DFT results

compound & space group & experimental value & functional & volume per atom [Å³ per atom] \\
\hline
tetragonal NaCuGe$_4$Te$_5$ & I$\bar{4}$, tetragonal & - & r2SCAN & 26.8 \\
tetragonal Rb$_3$Nb(O$_2$)$_4$ & I$\bar{4}$2m, tetragonal & - & r2SCAN & 16.7 \\
HfTiNiRh5 & P4/mmm & - & PBEsol & 13.8 \\
tetragonal KGaHF$_3$ & P4bm, tetragonal & - & r2SCAN+rVV10 & 14.0 \\
trigonal Hf$_2$B$_3$Cl & P$\bar{3}$m1, trigonal & - & r2SCAN & 12.7 \\
YNiSi & I41md & - & r2SCAN & 18.0 \\
monoclinic CaAc$_2$HfS$_6$ & P2$_1$/c, monoclinic & - & r2SCAN & 25.4 \\
Ba3CdIn2 & P-3m1 & - & PBE & 38.9 \\
tetragonal MoGeSi & P4/nmm, tetragonal & - & r2SCAN & 15.0 \\
BaCuP & P-6m2 & - & r2SCAN & 23.2 \\
tetragonal Na$_2$BaO & P4/nmm, tetragonal & - & r2SCAN+rVV10 & 32.5 \\
monoclinic Bi$_2$GaReO$_8$ & Pm, monoclinic & - & r2SCAN & 15.4 \\
hexagonal RaAu & P6$_3$/mmc, hexagonal & - & r2SCAN & 40.0 \\
monoclinic RbKSiO$_3$ & P2$_1$, monoclinic & - & PBEsol & 16.6 \\
trigonal PdPt$_2$H$_2$ & P$\bar{3}$m1, trigonal & - & r2SCAN & 10.7 \\
rhombohedral KPd$_3$HgSe$_2$ & R$\bar{3}$m, rhombohedral & - & r2SCAN & 24.6 \\
monoclinic Mn$_7$NiSi$_{12}$P & Cc, monoclinic & - & r2SCAN & 11.8 \\
SnP2S6 & R3 & - & HSE06+D3 & 21.5 \\
hexagonal Rb$_3$Bi & - & - & r2SCAN+rVV10 & 50.3 \\
orthorhombic Rb$_2$TiSe$_3$ & Cmcm, orthorhombic & - & r2SCAN+rVV10 & 31.4 \\
tetragonal Zr$_2$TcH$_2$ & I4/mmm, tetragonal & - & r2SCAN & 12.8 \\
AgIF2 & R-3m & - & r2SCAN+D4 & 21.3 \\
tetragonal HfCu$_2$Si$_2$ & I4/mmm, tetragonal & - & PBEsol & 13.9 \\
Ca3Rh2Cd4 & P-62m & - & r2SCAN & 22.7 \\
La2CCl & R-3m & volume 23.54 Å³/atom (diffraction) & r2SCAN & 23.7 \\
trigonal CaAlTeBr$_3$ & P3m1, trigonal & - & r2SCAN+D3 & 32.3 \\
orthorhombic CrSeI & Pmmn, orthorhombic & - & r2SCAN+rVV10 & 27.4 \\
hexagonal LiWN$_2$ & P6$_3$/mmc, hexagonal & - & r2SCAN & 9.7 \\
rhombohedral HgSiO$_3$ & R$\bar{3}$, rhombohedral & - & HSE06 & 10.9 \\
cubic AcPd$_2$Pb & Fm$\bar{3}$m, cubic & - & r2SCAN & 23.7 \\
hexagonal ScNbN$_2$ & P6$_3$/mmc, hexagonal & - & r2SCAN & 10.8 \\
Tl2MnTcCl6 & C2/m & - & r2SCAN+rVV10 & 23.6 \\